## orthorhombic Al1 Sb1 (space group Pmmn, no. 59), ε_biax = -0.8% in the (100) plane
GGA-PBEsol results
remark: without LO-TO splitting
maximum zone-center phonon frequency (no LO-TO splitting): 232 cm-1
experiment: unstrained Al1 Sb1 (F-43m): highest zone-centre phonon 319 cm⁻¹ (infrared reststrahlen reflectivity)

## rhombohedral ordered In0.5Ga1.5O3 (space group R3, no. 146), ε_biax = -1.6% in the (0001) plane
GGA-PBEsol results
calculated band gap: 2.28 eV
experiment: In0.5Ga1.5O3 (alloy): band gap 4.55 eV (PLD film)

## BaSrZr2O6 (space group Fm-3m)
GGA-PBEsol results
remark: doubtful
orientationally averaged effective hole mass (harmonic average): 1.222 m_0

## trigonal C1 Mo1 O1 W1 (space group P3m1, no. 156)
PET-OMAD-S (machine-learned potential) results
mean atomic volume: 11.9 A^3/atom

## rhombohedral CdTiO3
GGA-PBEsol results
mean atomic volume: 11.8 A^3/atom
experiment: volume 11.85 Å³/atom (diffraction)

## monoclinic Mg4 O8 Si1 Zr1 (space group C2/m, no. 12)
r2SCAN meta-GGA results
remark: doubtful: it includes the strain energy of another functional's geometry
formation energy per atom: -3.07 eV per atom

## InGaS2 (space group P-6m2), +1.5% biaxial strain in the (0001) plane
PBE+D3 results
calculated band gap: 0.76 eV

## monoclinic ordered Ga0.5Al0.5Sb (space group C2/m, no. 12), +2% biaxial strain parallel to (001), zero out-of-plane strain
r2SCAN meta-GGA results
mean NN distance: 2.865 angstrom
minimum first-shell distance around Sb: 2.840 angstrom
largest Sb–ligand distance in the first coordination shell: 3.348 angstrom

## cubic Cr4 Ga1 Se8 (space group F-43m, no. 216), with the lattice vectors of Mo4GaSe8
GGA-PBEsol results
mean NN distance: 2.418 angstrom
mean distance between the chromium site and the 9 closest atoms: 2.758 angstrom

## La2O3 (space group P-3m1)
DFT-LDA results
remark: without LO-TO splitting
maximum zone-center phonon frequency (no LO-TO splitting): 448 cm-1
experiment: highest zone-centre phonon 408 cm⁻¹ (single crystal, Raman spectroscopy)

## wurtzite SiC, 12 GPa, wurtzite starting geometry
GGA-PBE results
remark: doubtful: it includes the strain energy of another functional's geometry
enthalpy H with P63mc (form 1) taken as zero: 3.88 meV per atom

## orthorhombic Al1 Ga2 P3 (space group Cmc21, no. 36)
GGA-PBEsol results
length of lattice vector a: 3.843 angstrom
cell parameter along the b axis: 19.95 angstrom
lattice constant c: 6.326 angstrom
mass density: 3.552 g/cm³
mean NN distance: 2.354 angstrom
minimum first-shell distance around Ga: 2.350 angstrom

## InN (space group F-43m), -2.4% biaxial strain in the (001) plane, other dimensions held
GFN1-xTB (tight binding) results
softest optical mode frequency at q = 0 (negative if unstable): 448.2 cm-1

## orthorhombic B5 Ga1 N3 P3 (space group Amm2, no. 38)
GFN1-xTB (tight binding) results
remark: doubtful: it relaxed to a cell whose proportions differ from the given one's by over 8%
calculated band gap: 0.14 eV

## orthorhombic Ba2 In1 Se5 Y1 (space group Cmc21, no. 36), ε_biax = +1% in the (001) plane
GGA-PBEsol results
mean atomic volume: 29.2 A^3/atom
experiment: unstrained Ba2 In1 Se5 Y1 (Cmc21): volume 29.37 Å³/atom (153 K, diffraction)

## rhombohedral Al6 Ga1 P7 (space group R3m, no. 160), uniaxial strain ∥ [1-100]: +3%
MACE-MPA-0+D3(BJ) (machine-learned potential) results
mean atomic volume: 20.4 A^3/atom